Computed values

BaRh<sub>2</sub>GeAs [I4mm, #107], +3% biaxial (001) strain at constant perpendicular cell length | PBEsol | density of states within about 0.2 eV of the Fermi energy 0.572 states/eV per atom | strain energy per atom 24.60 meV per atom | direction-averaged in-plane stress σ<sub>ip</sub> (positive for tension) 5.687 GPa
Nb<sub>5</sub>VMo<sub>2</sub> [C2, #5], -4.5% strain along [100], no Poisson relaxation | r2SCAN | density of states within about 0.2 eV of the Fermi energy 0.892 states/eV per atom | strain energy per atom 29.34 meV per atom | tension-positive uniaxial stress -14.17 GPa
ZrZn<sub>2</sub>Si [P4/mmm, #123], lattice parameters set to TiZn<sub>2</sub>Si values | HSE06 | density of states within about 0.2 eV of the Fermi energy 0.178 states/eV per atom | mean Fermi velocity ⟨v<sub>F</sub>⟩ 10.40 10⁵ m/s
TaNb3C3 [R3m] | r2SCAN+SOC | density of states within about 0.2 eV of the Fermi energy 0.279 states/eV per atom
HoCo3B2 [P6/mmm, hexagonal] | LDA+U (remark: doubtful) | density of states within about 0.2 eV of the Fermi energy 0.553 states/eV per atom | spin polarization near the Fermi level -6.39 %
face-centered tetragonal indium, +1% [001] uniaxial strain | PBEsol+D3(BJ) | density of states within about 0.2 eV of the Fermi energy 0.413 states/eV per atom | mean Fermi velocity ⟨v<sub>F</sub>⟩ 15.92 10⁵ m/s | orientationally averaged unscreened plasma frequency 10.93 eV | Drude plasma frequency for light polarized in the basal plane 10.76 eV | unscreened plasma frequency along c 11.28 eV | orientationally averaged ρλ figure of merit 6.951 10⁻¹⁶ Ω m²; vs expt.: unstrained In (I4/mmm): plasma energy = 10.9 eV (unrestricted Drude plus two-Lorentz fit)
Sc<sub>2</sub>IrAg [Fm-3m, #225], lattice parameters set to Sc<sub>2</sub>IrCu values | HISS | density of states within about 0.2 eV of the Fermi energy 0.350 states/eV per atom | mean Fermi velocity ⟨v<sub>F</sub>⟩ 6.849 10⁵ m/s
ZrGe<sub>2</sub>CuN [P4/mmm, #123] | r2SCAN | density of states within about 0.2 eV of the Fermi energy 0.320 states/eV per atom
WAlO<sub>4</sub> [Cmmm, #65], (010) plane strained biaxially by +3.6% | mBEEF | density of states within about 0.2 eV of the Fermi energy 0.174 states/eV per atom | strain energy per atom 42.95 meV per atom | direction-averaged in-plane stress σ<sub>ip</sub> (positive for tension) 18.22 GPa
SrMgMnPt2 [I-4m2] | LDA (remark: not the ground state) | density of states within about 0.2 eV of the Fermi energy 0.413 states/eV per atom | spin polarization near the Fermi level -31.77 % | largest single-site spin moment (m<sub>max</sub>) 3.731 μB
ordered Cd<sub>0.8</sub>Zn<sub>0.2</sub>O [I4, #79] | LDA | density of states within about 0.2 eV of the Fermi energy 0.204 states/eV per atom
Rh<sub>4</sub>NiAu [P4/mmm, #123] | WC | density of states within about 0.2 eV of the Fermi energy 1.663 states/eV per atom